{"compound": "lithium silicide (Li2Si)", "space_group": "R-3m", "system": "Cd at the Li position (11-fold site), 1 out of 16", "method": "SCAN", "substitution energy [eV]": 0.34}
{"compound": "Zn5S2Se2Te", "space_group": "I-4m2", "system": "(100) surface, 6.1 Å film", "method": "AM05", "theoretical smallest direct gap [eV]": 1.779}
{"compound": "ordered PtSi0.5Ge0.5", "space_group": "Pmc21", "method": "DFT-PBEsol", "mean distance from Ge to its 8 nearest neighbours [Å]": 2.655}
{"compound": "TiSiC2", "space_group": "P3m1", "system": "(11-20) surface, 4.9 Å film", "method": "PW91", "remark": "doubtful: it includes the strain energy of another functional's geometry", "surface energy [J/m2]": 2.02}
{"compound": "corundum-type Ti2O3", "method": "DFT-PBEsol", "remark": "doubtful", "density of states within about 0.2 eV of the Fermi level [states/eV per atom]": 0.406}
{"compound": "(001) ordered Zr0.5Ti0.5O2 surface", "space_group": "P2/c", "system": "t_film = 10.2 Å", "method": "DFT-PBEsol", "theoretical band gap [eV]": 2.29, "experiment": "bulk Zr0.5Ti0.5O2 (alloy, Pbcn): band gap 3.65 eV (diffuse reflectance at room temperature)"}
{"compound": "Fe2Ni", "space_group": "P-3m1", "system": "Mo substituting for Fe, 1 in 18", "method": "DFT (LDA)", "remark": "doubtful", "density of states within about 0.4 eV of the Fermi level [states/eV per atom]": 1.298, "spin polarisation near the Fermi level [%]": -47.16, "net spin moment of the cell [μB]": 46.11, "largest spin moment on one atom [μB]": 2.548}
{"compound": "cobalt nickel phosphide (CoNiP2)", "space_group": "Pmma", "method": "DFT-PBEsol", "density [g/cm³]": 6.265, "mean distance to the nearest neighbour [Å]": 2.278, "lattice constant a [Å]": 4.813, "lattice constant b [Å]": 3.390, "lattice constant c [Å]": 5.835, "mean distance from P to its 6 nearest neighbours [Å]": 2.292}
{"compound": "Ga4Se3S", "space_group": "P3m1", "system": "Cd substituting for Ga (site 4 of 4), 1 in 16", "method": "PBE+D3(BJ)", "lattice constant a [Å]": 3.770, "lattice constant c [Å]": 15.51, "mean distance from the doped site to its 4 nearest neighbours [Å]": 2.581, "change in volume per atom [%]": -0.081}
{"compound": "Sc4InN5", "space_group": "I4/mmm", "system": "(110) surface, 4.5 Å film", "method": "WC", "remark": "doubtful: it includes the strain energy of another functional's geometry", "surface energy [J/m2]": 1.29}
{"compound": "Ta-W-Mo compound TaW2Mo", "space_group": "Cmm2", "system": "(010) slab, t_film = 6.8 Å", "method": "DFT-PBEsol", "surface energy [J/m2]": 3.34}
{"compound": "RuCuBC", "space_group": "Amm2", "method": "DFT-PBEsol", "lattice constant a [Å]": 2.733, "lattice constant b [Å]": 3.519, "lattice constant c [Å]": 7.493, "density [g/cm³]": 8.636, "mean distance to the nearest neighbour [Å]": 1.881, "shortest distance between two atoms [Å]": 1.618}
{"compound": "(100) ordered Cd0.6Hg0.4Se surface", "space_group": "I-4m2", "system": "t_film = 6.5 Å", "method": "DFT (LDA)", "remark": "doubtful: it includes the strain energy of another functional's geometry", "surface energy [J/m2]": 0.44}
{"compound": "lead tin oxide (Pb3SnO4)", "space_group": "Pm", "system": "atomically thin sheet, layer number N = 1", "method": "rev-vdW-DF2", "cleavage energy [J/m2]": 0.32}
{"compound": "lithium gold oxide (LiAuO)", "space_group": "I4/mmm", "system": "(100) slab, t_film = 4.6 Å", "method": "PBE+D3(BJ)+SOC", "work function [eV]": 5.20}
{"compound": "tantalum tungsten nitride (TaWN2)", "space_group": "Pmc21", "system": "(010) slab, t_film = 11.7 Å", "method": "DFT-PBE", "work function [eV]": 4.34}
{"compound": "Re-Ni-Ga-Al compound Re2Ni4GaAl", "space_group": "C2/m", "method": "PET-OMat-S (machine-learned potential)", "lowest optical phonon at the zone centre (negative if imaginary) [cm⁻¹]": 78.10}
{"compound": "titanium vanadium silicide (TiVSi2)", "space_group": "Immm", "system": "(100) slab, t_film = 5.1 Å", "method": "DFT-PBE", "work function [eV]": 4.08}
{"compound": "Nb-W-Mo compound NbWMo", "system": "(010)-oriented film, film thickness ~9 Å, plane indexed on the ordered lattice, Ta replacing the outermost Mo atoms", "method": "PBEsol+SOC", "density of states within about 0.2 eV of the Fermi level [states/eV per atom]": 0.859}
{"compound": "ZrVAs2Cl2", "space_group": "Pm", "system": "atomically thin sheet, 2 monolayers", "method": "PBE+D3(BJ)", "density of states within about 0.2 eV of the Fermi level [states/eV per atom]": 0.545, "spin polarisation near the Fermi level [%]": 71.23, "largest spin moment on one atom [μB]": 1.030}
{"compound": "(110) Ac surface", "space_group": "Fm-3m", "system": "t_film = 11.7 Å", "method": "DFT-r2SCAN", "mean distance to the nearest neighbour [Å]": 3.897, "distance between the film's outermost nuclei [Å]": 9.832, "shortest distance between two atoms [Å]": 3.863}
{"compound": "SiSSe", "space_group": "P3m1", "system": "atomically thin sheet, 3 monolayers", "method": "PBE+D3(BJ)", "mean distance to the nearest neighbour [Å]": 2.372, "height between the outermost atoms [Å]": 14.54, "mean spacing of the layers [Å]": 5.887}
{"compound": "MgZnSi2O6", "space_group": "C2/c", "method": "HSE06@PBE", "theoretical band gap [eV]": 5.99}
{"compound": "ordered Ta0.5Nb0.5C", "space_group": "R-3m", "system": "neutral vacancy on the C sublattice, supercell size: 28 atoms", "method": "DFT (LDA)", "density of states within about 0.4 eV of the Fermi level [states/eV per atom]": 0.354}
{"compound": "ordered In0.5Al0.5Sb", "space_group": "P-4m2", "system": "neutral vacancy on the In sublattice, supercell size: 32 atoms", "method": "DFT-PBEsol", "remark": "doubtful", "net spin moment of the cell [μB]": 0.359, "largest spin moment on one atom [μB]": 0.022}
{"compound": "aluminum indium oxide (AlInO3)", "space_group": "P63/mmc", "system": "(10-10) slab, t_film = 8.5 Å", "method": "DFT-PBE", "theoretical band gap [eV]": 1.43}
{"compound": "barium titanium oxide (BaTiO3)", "space_group": "Pm-3m", "system": "Nb at the Ti position, 1 out of 8", "method": "PW91", "remark": "doubtful: it includes the strain energy of another functional's geometry", "substitution energy [eV]": 0.94}
{"compound": "NiTeSe", "space_group": "P3m1", "system": "(11-20) surface, 5.6 Å film", "method": "DFT-PBEsol", "mean distance to the nearest neighbour [Å]": 2.358, "distance between the film's outermost nuclei [Å]": 3.752, "shortest distance between two atoms [Å]": 2.288}
{"compound": "(100) GeTe surface", "space_group": "Pnma", "system": "t_film = 12.0 Å", "method": "DFT-PBE", "remark": "doubtful", "theoretical smallest direct gap [eV]": 0.843}
{"compound": "HfZrSi2", "system": "(100) film, about 11 Å thick (on the ordered crystal's own axes)", "method": "DFT-PBE", "work function [eV]": 3.62}
{"compound": "SiC", "space_group": "P63/mmc", "method": "MACE-MPA-0 (machine-learned potential)", "volume [Å³/atom]": 9.1, "experiment": "SiC (R3m): volume 10.33 Å³/atom (diffraction)"}
{"compound": "(100) Mg5SSe3Te surface", "space_group": "Imm2", "system": "t_film = 8.6 Å", "method": "SevenNet-l3i5+D3(BJ) (machine-learned potential)", "surface energy [J/m2]": 0.62}